Simulation summary

L12 Fe3Ge, +1% (001) biaxial strain by TM → mean density of states in a window of roughly ±0.2 eV centred on E_F 0.674 states/eV per atom, mean Fermi velocity ⟨v_F⟩ 2.787 10⁵ m/s, spin polarization near the Fermi level -36.24 %, maximum site-projected spin moment 2.246 Bohr magnetons, strain energy E_s 1.587 meV atom⁻¹, half-trace of the in-plane stress tensor (compression negative) 2.036 GPa; vs observed: unstrained Fe3Ge (Pm-3m): ordered moment 2.2 μB (for Fe, magnetization and Mossbauer spectroscopy)
W5Mo4 (I4/mmm), ε_[110] = +3%, uniaxial by r²SCAN → mean density of states in a window of roughly ±0.2 eV centred on E_F 0.464 states/eV per atom, strain energy E_s 15.51 meV atom⁻¹, uniaxial tensile stress (negative in compression) 10.49 GPa
Ti3Rh2Cu2Al (Pmm2), +2.4% biaxial strain in the (001) plane by WC → mean density of states in a window of roughly ±0.2 eV centred on E_F 0.936 states/eV per atom
Be5Fe (F-43m) by TM → mean density of states in a window of roughly ±0.2 eV centred on E_F 0.507 states/eV per atom, spin polarization near the Fermi level -67.50 %, maximum site-projected spin moment 1.497 Bohr magnetons
SrCo4P3 (P4/mmm) by GGA-PBEsol → mean density of states in a window of roughly ±0.2 eV centred on E_F 0.452 states/eV per atom
La3RuSn (Pm-3m), at 4 GPa by LDA+SOC → mean density of states in a window of roughly ±0.2 eV centred on E_F 0.589 states/eV per atom
HfFe2Al (Fm-3m), ε_[110] = -1%, uniaxial by HISS → mean density of states in a window of roughly ±0.2 eV centred on E_F 0.376 states/eV per atom, spin polarization near the Fermi level -99.07 %, maximum site-projected spin moment 0.680 Bohr magnetons
Sc2IrCoGa4 (Amm2) by AM05 → mean density of states in a window of roughly ±0.2 eV centred on E_F 0.690 states/eV per atom
L11 PtCu by DFT-LDA → mean density of states in a window of roughly ±0.2 eV centred on E_F 0.437 states/eV per atom, mean Fermi velocity ⟨v_F⟩ 7.228 10⁵ m/s, G_VRH 95.60 GPa, Young's modulus (Voigt–Reuss–Hill average) 254.8 GPa, elastic modulus C11 454.2 GPa, elastic modulus C12 185.5 GPa
Co2Pd6Ni (Fmmm), +1.5% (001) biaxial strain, out-of-plane dimension fixed by GGA-PBEsol → mean density of states in a window of roughly ±0.2 eV centred on E_F 1.083 states/eV per atom, spin polarization near the Fermi level -66.62 %, maximum site-projected spin moment 2.053 Bohr magnetons, strain energy E_s 7.925 meV atom⁻¹, half-trace of the in-plane stress tensor (compression negative) 6.147 GPa
Sc5SeTe4 (R-3m) by MS-PBEl → mean density of states in a window of roughly ±0.2 eV centred on E_F 0.699 states/eV per atom
Ti4W5 (I4/mmm) by rev-vdW-DF2 → mean density of states in a window of roughly ±0.2 eV centred on E_F 1.277 states/eV per atom
ErLi2Au3 (P4/mmm), constrained to the LaLi2Au3 lattice by GGA-PBEsol → mean density of states in a window of roughly ±0.2 eV centred on E_F 1.609 states/eV per atom, spin polarization near the Fermi level -81.02 %, maximum site-projected spin moment 2.419 Bohr magnetons
Zr5Si2C3 (R-3m), constrained to the Zr5Ga2C3 lattice by HSE (remark: doubtful) → mean density of states in a window of roughly ±0.2 eV centred on E_F 0.243 states/eV per atom
BaPbTa2O6 (P4/mmm), +2% (001) biaxial strain, out-of-plane dimension fixed by v2-sregTM → mean density of states in a window of roughly ±0.2 eV centred on E_F 0.363 states/eV per atom
Zr6Ge2N (P-31m), +1% biaxial strain in the (11-20) plane by MS-B86bl → mean density of states in a window of roughly ±0.2 eV centred on E_F 0.788 states/eV per atom